| Compound | Symmetry | System | Functional | Remark | Theoretical bandgap [eV] | measured |
|---|---|---|---|---|---|---|
| W3TaS2Se6 | P3m1 | - | PBE+D3(BJ) | - | 0.00 | - |
| Li2BiSbO6 | R3 | - | GW (G0W0@PBE) | - | 2.20 | - |
| CsAuSe | Cmcm | +3.6% uniaxial strain along [100] | HSE06@PBE | - | 2.59 | - |
| SnGeTe2 | R-3m | +3.6% biaxial strain in (0001), no Poisson relaxation | DFT (LDA) | doubtful: the gap is so narrow that the bands may be crossed or inverted | 0.13 | - |
| Hf5S6Se4 | P3m1 | - | HSE06@PBE | - | 0.92 | HfS1.2Se0.8 (alloy, CdI2-type layered hexagonal, P-3m1): band gap 1.66 eV (300 K, optical absorption) |
| GaAl3As4 | Pmm2 | - | DFT-HSE06 | - | 0.00 | Ga0.25Al0.75As (alloy, F-43m): band gap 2.0 eV (300 K, indirect, Schottky barrier photoresponse) |
| Sn3PbS2Se2 | - | sheet | DFT-HSE06 | - | 1.68 | - |
| Ruddlesden–Popper Li2SrNb2O7 | I4/mmm | ε_biax = +2% in the (001) plane | DFT-r2SCAN | - | 1.98 | - |
| CaSnTi2O6 | P4/mmm | - | AM05 | - | 1.62 | - |
| Mn3Ni3Sn2 | Amm2 | ε_biax = -2.4% in the (001) plane | vdW-DF-C09 | - | 0.00 | - |
| rutile (TiO2) | - | ε_biax = -1.5% in the (100) plane | DFT-PBEsol | - | 1.90 | unstrained TiO2 (rutile, P42/mnm): band gap 3.05 eV |
| CdSnO2 | P4/nmm | - | HSE06@PBE | - | 1.52 | - |
| Pb2SnTiO6 | P4mm | ε_biax = -4.5% in the (001) plane | DFT-PBEsol | - | 1.82 | - |
| GeSnO2 | P2_1/m | - | DFT-PBEsol | - | 0.20 | - |
| Cs2InGaSe4 | I-42m | - | PBE0 | - | 3.58 | - |
| 2H-AlN | - | +2% strain along [0001], no Poisson relaxation | HSE03 | - | 5.19 | unstrained AlN (2H, P63mc): band gap 6.2 eV (direct) |